Computed values

Calculations on BaCuIn3 (I4mm) with r²SCAN+rVV10 yield a V/N of 26 Å³ per atom.
With r2SCAN, we obtain for Cd₄OF₆ (P4₂/nmc) a V/N of 14 Å³ per atom. Experiment gives it a volume of 13.82 Å³/atom (293 K, diffraction).